Calculated properties

Q: What does HSE06 hybrid DFT give for orthorhombic Mn3V6Ti2Hf in Immm?
A: The density of electronic states g(E) within roughly 0.4 eV on either side of the Fermi level is 0.666 states/eV per atom and the mixing enthalpy with respect to Immm TiV2Mn and Immm HfV2Mn is 4.285 meV/atom.

Q: What does DFT (PBEsol) give for B4AsBi3 in I-42m?
A: The bulk modulus B is 94 GPa.

Task: estimate the r2SCAN meta-GGA result for orthorhombic ordered Mg0.8Zn0.2O in Immm (-2% (010) biaxial strain).
Answer: E_strain 8.820 meV/atom and mean biaxial stress (tension positive) -7.692 GPa

Q: What does HSE06 hybrid DFT give for hexagonal Al3Cu2Sr in P6/mmm (remark: without LO-TO splitting)?
A: The ω_max(Γ) is 366 cm^-1.

Task: estimate the r2SCAN meta-GGA result for tetragonal SnCu2Y in I4/mmm (at the lattice parameters of YRh2Sn).
Answer: average distance from each atom to its closest neighbor 2.868 Å and average Cu-site bond length (14 nearest neighbors) 3.056 Å

Task: estimate the r2SCAN meta-GGA result for cristobalite-like BPO4 (pressurized to 12 GPa).
Answer: elastic stiffness c33 257.0 GPa, elastic stiffness c44 110.0 GPa, Voigt-Reuss-Hill Poisson ratio ν_VRH 0.214, isotropic aggregate V_P 8.149 km s⁻¹, transverse wave speed c_T in a polycrystalline solid 4.918 km s⁻¹ and Debye temperature from elastic constants 777.9 K

Task: estimate the SevenNet-0 (machine-learned potential) result for tetragonal ordered SnS0.5Se0.25Te0.25 in P4mm.
Answer: volume 28 Å3/atom

Q: What does MACE-MPA-0 (machine-learned potential) give for rhombohedral SnPd5 in R32?
A: The bulk modulus B is 148 GPa.

Task: estimate the WC result for cubic CuPtTiMg in F-43m.
Answer: volume 15 Å3/atom

Task: estimate the r2SCAN meta-GGA result for rhombohedral ordered Sn0.5Ge0.5 in R-3m (+1% (0001) biaxial strain).
Answer: volume 30 Å3/atom

Task: estimate the HSE06 hybrid DFT result for orthorhombic Si2CGe in Fmm2 (uniaxial [001] strain of -0.8%).
Answer: volume 16 Å3/atom

Q: What does DFT (PBEsol) give for tetragonal Al5N2As3 in I-4m2?
A: The directional harmonic mean hole mass ⟨1/m_h*⟩⁻¹ is 0.402 mₑ, the G_Hill is 55.70 GPa, the modulus of elasticity (Hill average) is 142.3 GPa, the elastic stiffness c11 is 191.2 GPa and the elastic stiffness c12 is 69.35 GPa.

Task: estimate the HSE06 hybrid DFT result for AlGa3N4 in P-43m.
Answer: computed bandgap energy 3.6 eV
In the lab, Al0.25Ga0.75N (alloy) shows an optical gap of 4.2 eV (film, nanostructure, 10 K, approximate absorption edge, waveguide layer in GaN quantum dot heterostructure, photoluminescence excitation).

Task: estimate the mTASK result for trigonal Sb3AlAs4 in P3m1 (at the lattice parameters of In3AlAs4).
Answer: density of electronic states g(E) within roughly 0.2 eV on either side of the Fermi level 0.401 states/eV per atom

Task: estimate the HSE06 hybrid DFT result for hexagonal In2Pd3Ge in P6/mmm.
Answer: softest optical mode frequency at q = 0 (negative if unstable) -106.5 cm^-1

Task: estimate the TM result for AlCu in P6/mmm (-2.4% uniaxial strain along [1-100]).
Answer: volume 15 Å3/atom
Experimentally, unstrained AlCu (C2/m) has a volume of 14.03 Å³/atom (diffraction).

Q: What does BEEF-vdW give for tetragonal AgZn3Ba4Ge4 in I-42m?
A: The heat of formation is -0.5 eV/atom.

Task: estimate the HSE06+D3(BJ) result for triclinic AgCuS4O10 in P-1.
Answer: computed bandgap energy 0.2 eV

Task: estimate the MACE-MPA-0+D3(BJ) (machine-learned potential) result for Ba2InTaO6 in Fm-3m.
Answer: heat of formation -2.9 eV/atom

Q: What does N12 give for rhombohedral KB2NbO6 in R-3?
A: The computed lowest direct bandgap is 2.730 eV.

Q: What does MACE-MPA-0+D3(BJ) (machine-learned potential) give for hexagonal IrRbTe2 in P6_3/mmc?
A: The heat of formation is -0.5 eV/atom.

Task: estimate the r2SCAN meta-GGA result for YCuP in P-62m.
Answer: heat of formation -0.9 eV/atom

Q: What does r2SCAN+D3(BJ)-ATM give for Ag2CdGeSe4 in I-4 (remark: doubtful)?
A: The average high-frequency dielectric constant is 8.468 and the isotropically averaged refractive index n(λ → ∞) is 2.910.

Task: estimate the MACE-MPA-0 (machine-learned potential) result for monoclinic Al5In2N4As3 in Cm (remark: doubtful: it relaxed to a cell whose proportions differ from the given one's by over 8%; without LO-TO splitting).
Answer: ω_max(Γ) 655 cm^-1